Formula	Symmetry	Case	Theory	Remark	Result	experiment
rock-salt lanthanum nitride	-	-	r2SCAN+rVV10	-	volume 18.5 A^3/atom	volume = 18.50 Å³/atom (diffraction)
Ca2BiBr	R-3m	-	r2SCAN+rVV10	-	E_form -1.48 eV per atom	-
TbRhP	P-6m2	(10-11) surface	RPBE	-	RPBE energy of CH4 fragments coadsorbed on neighboring sites 0.47 eV	-
10^19.55 cm⁻³ Ga-doped silicon grown at a temperature of 1200 °C	-	-	our DFT code (r2SCAN)	-	log₁₀ of the free-hole density n_h in cm⁻³ 19.55; acceptor ionization energy 0.0398 eV; log10 of the solubility limit in cm⁻³ 20.51; supersaturation of the dopant -0.451 eV	-
Na2Pd3Ge	R-3m, #166	(10-11) surface plane, another cut	r2SCAN+rVV10	-	surface energy σ 1.09 J/m^2	-
CaAcTeI3	P2_1/m, #11	(102) surface plane	r2SCAN+rVV10	perhaps lowered by a distortion	surface energy σ 0.22 J/m^2	-
beryllium molybdate	I-4, #82	-	r²SCAN	-	net magnetization 0.00 μB per atom	-
BaCaSi	Pnma, #62	-	PBE	-	E_form -0.43 eV per atom	-
HfPdAs	P-62m	-	r²SCAN	-	net magnetization 0.00 μB per atom	-
1.15-micron-thick AlGaP2 with 1E15/cm³ doping	-	-	VASP (mBJ)	-	V_BR 71.2 V; electron impact ionization threshold 3.52 eV; electron drift velocity at the onset of breakdown 0.647 10⁷ cm/s	-
Si: the Si(001) surface with 3 N and 2 H added, structure 5a1f06	-	-	our DFT code (PBEsol)	-	energy relative to the initial configuration 0.34 eV	-
ScAgPb	P6_3mc, #186	-	r²SCAN	-	volume 22.6 A^3/atom	-